DFT results

Task: estimate the HSE06+D3(BJ) result for C7H3F2N (space group P21/m) (at a pressure of 2 GPa).
Answer: lowest ω_opt(Γ) (< 0 if imaginary) 42.45 cm⁻¹

Q: What does r2SCAN give for Ni5PdIn2 (space group I4/mmm)?
A: The E_f is -0.08 eV per atom.

Task: estimate the r2SCAN+SOC result for CuCoSe2 (space group P-4m2) (remark: not the ground state).
Answer: N(E) within ~0.2 eV of EF 0.883 states/eV per atom, largest atomic spin magnetic moment 2.209 Bohr magnetons and max. abs. orbital moment on a single atom 0.157 Bohr magnetons

Q: What does r2SCAN give for Al2Se3S2 (space group Cm) (-2% [010] uniaxial strain)?
A: The directionally averaged hole effective mass (harmonic mean) is 1.972 mₑ, the E_strain is 2.925 meV atom⁻¹ and the uniaxial normal stress (compression negative) is -1.913 GPa.

Q: What does PBEsol give for Cs4MgCdGe2 (space group C2/m) (on the lattice of Cs4MgCdPb2)?
A: The modulus of rigidity (Hill average) is 2.82 GPa, the VRH Young's modulus is 7.25 GPa, the VRH Poisson's ratio is 0.288, the polycrystalline longitudinal sound velocity is 1.602 km/s, the isotropic aggregate VS is 0.874 km/s and the Debye characteristic temperature from elastic data is 81.11 K.

Q: What does r2SCAN give for Li2ZnTi3O8 (space group P213) (-1.6% equibiaxial strain in (001)) (remark: without LO-TO splitting)?
A: The highest optical phonon frequency at Γ is 738 cm⁻¹.

Q: What does r2SCAN give for FeCo2Ni2 (space group R3m) (+0.75% equibiaxial strain in (0001))?
A: The net spin moment is 1.56 μB per atom.

Task: estimate the r2SCAN+D3(BJ) result for fcc Ar (space group Fm-3m) (-0.8% equibiaxial strain in (111)).
Answer: electron effective mass 0.56 mₑ
When unstrained Ar (solid, Fm-3m) is measured, the electron mass is 0.5 m_e (from Wannier series of Xe impurity, impurity exciton spectra).

Q: What does TASK give for Pb4Sn2S3Te3 (space group P3m1)?
A: The directionally averaged hole effective mass (harmonic mean) is 0.201 mₑ.

Task: estimate the PBEsol result for Np3Se4 (space group I-43d).
Answer: lattice constant a 8.545 Å, crystallographic density Dx 10.93 g/cm³, average nearest-neighbor distance ⟨dNN⟩ 2.891 Å, shortest Se nearest-neighbour distance 2.891 Å and distance from selenium to the furthest atom in its first coordination sphere 3.245 Å
Experimentally, it has a = 8.83 Å (Th3P4 type).

Q: What does HSE06 give for Au4Ga3Bi3 (space group P3m1)?
A: The N(E) within ~0.2 eV of EF is 0.340 states/eV per atom.

Q: What does AM05 give for LaNiGa3 (space group I4mm) (remark: doubtful: it includes the strain energy of another functional's geometry)?
A: The E_f is -0.65 eV per atom.

Q: What does SOGGA give for Nb3Mo2Ru (space group Cmmm)?
A: The N(E) within ~0.4 eV of EF is 0.592 states/eV per atom.

Q: What does optB86b-vdW give for CrAu3 (space group P63/mmc) (spins up-up-down-down)?
A: The net spin moment is 0.00 μB per atom.

Q: What does PBEsol give for HfTa2NbC3 (space group R3m)?
A: The E_f is -0.67 eV per atom.

Task: estimate the PBEsol result for LaIrCoO6 (space group P312) (at a pressure of 8 GPa) (remark: doubtful).
Answer: N(E) within ~0.2 eV of EF 0.504 states/eV per atom

Task: estimate the r2SCAN result for MnAu2In (space group Pmmm).
Answer: V/N 18.2 Å³/atom

Task: estimate the HSE06 result for IrPd2 (space group I4/mmm) (at 4 GPa).
Answer: calculated band-gap energy 0.00 eV

Q: What does MACE-MPA-0 (machine-learned potential) give for Co3RuNi4Si4 (space group P-1) (-1% equibiaxial strain in (100))?
A: The E_strain is 2.194 meV atom⁻¹ and the avg. in-plane stress (+ = tension) is -3.134 GPa.

Q: What does PBEsol give for cubic perovskite RbMgF3?
A: The V/N is 13.3 Å³/atom.

Task: estimate the rev-vdW-DF2 result for NbCdI4 (space group C2/m) (+0.75% [001]/[010] shear strain).
Answer: calculated band-gap energy 0.00 eV

Task: estimate the HISS result for C6H4ClNO2 (space group P-1) (at 1.5 GPa).
Answer: electron effective mass 1.21 mₑ

Task: estimate the HSE06 result for reidite (ZrSiO4) (space group I41/a) (at a pressure of 16 GPa).
Answer: V/N 9.2 Å³/atom
In experiments on ZrSiO4 (I41/a) at ambient pressure, the volume is 10.09 Å³/atom (diffraction).

Task: estimate the PBEsol result for RbFeO6I (space group P312) (at a pressure of 20 GPa) (remark: doubtful: it relaxed to a cell whose proportions differ from the given one's by over 8%).
Answer: net spin moment 0.22 μB per atom

Task: estimate the PBEsol result for MgZn2SSe2 (space group Imm2).
Answer: E_f -0.90 eV per atom

Q: What does PBEsol give for ordered Hf0.5Ti0.5SnS4 (space group C2/m) (+2.4% equibiaxial strain in (001))?
A: The V/N is 22.8 Å³/atom.

Task: estimate the MACE-MPA-0 (machine-learned potential) result for MoCo4Al5 (space group P4/mmm) (-2% equibiaxial strain in (100)).
Answer: E_strain 7.439 meV atom⁻¹ and avg. in-plane stress (+ = tension) -4.817 GPa

Q: What does PET-MAD-S 1.6 (machine-learned potential) give for InGaWO6 (space group P-31c) (-1.5% uniaxial strain along [0001])?
A: The V/N is 11.3 Å³/atom.

Q: What does rVV10 give for β-O (remark: doubtful)?
A: The directionally averaged hole effective mass (harmonic mean) is 4.078 mₑ.

Q: What does PBEsol give for LaYMn4Si4 (space group Cmmm)?
A: The compression modulus is 132 GPa.

Q: What does GAM give for Ta6V2Pt (space group Immm)?
A: The calculated band-gap energy is 0.00 eV.

Q: What does LDA+U give for Cu2SnSiCl12 (space group P-1)?
A: The net spin moment is 0.13 μB per atom.